Simulation summary

The (11-20) surface of ZnSiSb2 (space group P3m1) (4.3 Å film) was studied in GGA-PBE, where its theoretical E_gap equals 0.78 eV. Measurements on InSe (R3m) find a band gap of 1.62 eV (nanostructure, 4 layers, 300 K, Photoluminescence). Within HSE06@PBE, a 2D sheet of monoclinic InSe (1-layer-thick film) is found to have a theoretical E_gap of 2.38 eV. Within HSE06@PBE, the (110) surface of HfZrO4 (space group I41/a) (5.4 Å film) is found to have a theoretical E_gap of 4.76 eV. ordered Cs0.5Rb0.5Au (space group P4/mmm) was studied in rSCAN, where its theoretical E_gap equals 0.72 eV. A (101)-oriented film of SrNi2As2 (thickness ≈ 8 Å, indices referred to the ordered cell, Sb substituted for the outermost As) was studied in GGA-PBEsol, where its theoretical E_gap equals 0.00 eV. Within PW91, a (100)-oriented surface of LiAlBr4 (space group Cmmm) (8.4 Å thick film) is found to have a theoretical E_gap of 1.50 eV. In the lab, bulk In (phase not stated) shows a band gap of 0 eV (a metal, no gap). The (111) surface of In (space group Im-3m) (5.5 Å film) was studied in GGA-PBE, where its theoretical E_gap equals 0.00 eV. A sheet of InGaSe2 (space group Cm) (2 layers) was studied in DFT-LDA, where its theoretical E_gap equals 1.19 eV. ordered Sn0.5Ge0.5Se0.5Te0.25S0.25 (space group Pm) was studied in HSEsol, where its theoretical E_gap equals 0.87 eV. The (100) surface of PtPdSi2 (space group Pmn21) (8.8 Å film) was studied in rev-vdW-DF2, where its theoretical E_gap equals 0.00 eV. Within PBE0, GaScAl2O6 (space group R3) is found to have a theoretical E_gap of 7.30 eV. In experiments on SnS1.25Se0.75 (alloy, P-3m1), the optical gap is 1.71 eV (300 K, piezoreflectance). Sn4S5Se3 (space group R3m) was studied in HSE06 hybrid DFT, where its theoretical E_gap equals 1.34 eV. A (010)-oriented surface of AgAu2 (space group Immm) (6.1 Å thick film) was studied in PBE+D3(BJ), where its theoretical E_gap equals 0.00 eV. Within PW91, a (010)-oriented surface of ordered Sn0.5Ge0.5Se0.5Te0.5 (space group R3m) (6.3 Å thick film) is found to have a theoretical E_gap of 0.35 eV. Experimentally, bulk Zr0.5Ti0.5O2 (alloy, Pbcn) has a band gap of 3.65 eV (diffuse reflectance at room temperature). A (100)-oriented surface of ordered Zr0.5Ti0.5O2 (space group Pmn2_1) (3.9 Å thick film) was studied in HSE06+D3(BJ), where its theoretical E_gap equals 5.93 eV. BiSb (space group R3m) was studied in GGA-PBE (remark: doubtful: the gap is so narrow that the bands may be crossed or inverted), where its theoretical E_gap equals 0.03 eV. A (110)-oriented surface of ZrSnSe4 (space group Imma) (5.4 Å thick film) was studied in GGA-PBE, where its theoretical E_gap equals 0.73 eV. As measured, LaAgSb2 (P4/nmm) has a band gap of 0 eV (a metal, no gap). LaAgSb2 (space group P4/nmm) was studied in r2SCAN meta-GGA, where its theoretical E_gap equals 0.00 eV. Within DFT-LDA, a (001)-oriented surface of Zr2Ag (space group I4/mmm) (12.1 Å thick film) is found to have a theoretical E_gap of 0.00 eV. Experiment gives bulk OsSi (P213) a band gap of 0.34 eV (direct). A (001)-oriented surface of FeSi-type OsSi (9.5 Å thick film) was studied in GGA-PBE, where its theoretical E_gap equals 0.00 eV. Within GGA-PBEsol, the (10-11) surface of GeBi2Se2Te2 (space group R-3m) (10.7 Å film) is found to have a theoretical E_gap of 0.00 eV. In the lab, ZnTe (P63mc) shows an optical gap of 3.13 eV (nanostructure, 1.5 nm, (11-20) face, UV-Vis absorption). The (11-20) surface of wurtzite ZnTe (space group P63mc) (4.2 Å film) was studied in HSE06@PBE, where its theoretical E_gap equals 3.55 eV. A (110)-oriented film of Cu (approx. thickness 10 Å, Ni instead of the outermost Cu) was studied in GGA-PBEsol, where its theoretical E_gap equals 0.00 eV. The (11-20) surface of In2AlSb3 (space group P3m1) (6.8 Å film) was studied in HSE06@PBE, where its theoretical E_gap equals 0.71 eV. Within optB86b-vdW, a (111)-oriented surface of AgSn2 (space group Fm-3m) (3.9 Å thick film) is found to have a theoretical E_gap of 0.00 eV. Measurements on NbN (Fm-3m) find a band gap of 0 eV (δ, cubic, a metal, no gap). NbN (space group Fm-3m) was studied in LAK, where its theoretical E_gap equals 0.00 eV. As measured, bulk Sb2Se3 (orthorhombic, Pnma) has a band gap of 1.2 eV. Within HSE06@PBE, a 2D sheet of Sb2Se3 (space group Pnma) (1-layer-thick film) is found to have a theoretical E_gap of 1.36 eV. Within HSE06@PBE, a (11-20)-oriented surface of ordered In0.5Al0.5P0.5Sb0.5 (space group R3m) (8.5 Å thick film) is found to have a theoretical E_gap of 1.71 eV. Within LDA+U, ordered Ba0.5Sr0.25Ca0.25TiO3 (space group I4/mmm) is found to have a theoretical E_gap of 2.08 eV. PbGeCl4 (space group C2/m) was studied in optB88-vdW, where its theoretical E_gap equals 2.92 eV. Measurements on bulk KF (rock salt, Fm-3m) find a band gap of 10.8 eV (mostly low-temperature values). Within HSE06@PBE, a (001)-oriented surface of carobbiite (KF) (8.1 Å thick film) is found to have a theoretical E_gap of 7.08 eV. Within GGA-PBEsol, InGa2As3 (space group P3m1) is found to have a theoretical E_gap of 0.00 eV.